| Formula | Space group | System | Functional | Remark | Result | experimental value |
|---|---|---|---|---|---|---|
| WMoSe2Te2 | No. 187 | - | SCAN | doubtful: it includes the strain energy of another functional's geometry | E_form -0.32 eV atom⁻¹ | - |
| antifluorite Mg2Pb | - | at 4 GPa | r2SCAN | doubtful: the gap is so narrow that the bands may be inverted | electron effective mass m* 0.24 m_e | Mg2Pb (Fm-3m) at ambient pressure: electron mass 0.04 m_e |
| Zr3CoNi4Si4 | No. 6 | on the lattice of Ti3CoNi4Si4 | PBE | - | near-Fermi-level density of states (DOS, window half-width ≈ 0.4 eV) 0.613 states/eV per atom | - |
| Sn3Si3N8 | Pm | - | HSE06@PBE | - | calculated VBM–CBM gap 2.83 eV | - |
| wurtzite InSb | - | - | PBEsol | - | volume 34.6 Å³/atom | InSb (F-43m): volume 34.12 Å³/atom (diffraction) |
| MnNiGeSn | No. 216 | - | MS2 | doubtful: it includes the strain energy of another functional's geometry | E_form 0.21 eV atom⁻¹ | - |
| ZrSiO4 | F-43m | -1.5% biaxial strain in the (110) plane | r2SCAN | - | elastic strain energy 3.546 meV per atom; mean biaxial stress (tension positive) -1.585 GPa | - |
| Mg4CdS5 | I-4m2 | - | PBE | - | electron effective mass m* 0.26 m_e | - |